| Compound | Symmetry | Functional | Remark | Result | measured |
|---|---|---|---|---|---|
| Pd2ZrSn | Fm-3m | LAK | - | V/N 18.9 Å³ per atom | - |
| orthorhombic LiGaSe2 | #33 | AM05 | - | lattice parameter a 6.884 angstrom; lattice constant b 8.295 angstrom; lattice constant c 6.593 angstrom | a = 6.832, b = 8.237, c = 6.535 Å (diffraction, on the paper's own axes) |
| monoclinic KPb2Cl5 | #14 | r²SCAN, corrected for spin-orbit coupling | it relaxed far from the starting structure | E_f -1.55 eV per atom | - |
| CoSb3 | Im-3 | DFT (r2SCAN) | - | E_f -0.14 eV per atom | formation enthalpy -0.173 eV/atom (single crystal, 298 K) |
| orthorhombic HoFeO3 | #62 | hybrid DFT (HSE06) | - | lattice parameter a 5.570 angstrom; lattice constant b 7.590 angstrom; lattice constant c 5.247 angstrom | a = 5.283, b = 5.591, c = 7.61 Å (orthorhombic GdFeO3-type perovskite, 300 K, Pbnm setting, powder XRD, on the paper's own axes) |
| Mn3B4 | Immm | RPBE | - | net spin moment 0.32 Bohr magnetons per atom | - |
| monoclinic KSb | #14 | hybrid DFT (HSE06) | - | lattice parameter a 7.277 angstrom; lattice constant b 6.994 angstrom; lattice constant c 13.526 angstrom; lattice parameter β 115.53 ° | a = 7.156, b = 6.917, c = 13.355 Å (diffraction, on the paper's own axes) |
| HgCl | I4/mmm | r²SCAN0 | without LO-TO splitting | highest phonon wavenumber at q = 0 (without LO–TO splitting) 282 cm-1 | highest zone-centre phonon 275 cm⁻¹ (Raman scattering) |
| inverse spinel CuFe2O4 | #74 | revPBE | - | calculated bandgap energy 0.00 eV | - |
| Heusler Co2FeGe | - | revTPSS | - | E_f -0.25 eV per atom | formation enthalpy -46.39 kJ/mol (powder, 298 K, high-temperature direct synthesis calorimetry) |
| α-Ta2C | - | DFT (r2SCAN) | - | V/N 13.8 Å³ per atom | volume 13.77 Å³/atom (293 K, diffraction) |
| Co3Sn2S2 | R-3m | DFT (r2SCAN) | - | energy of cohesion 4.09 eV per atom | - |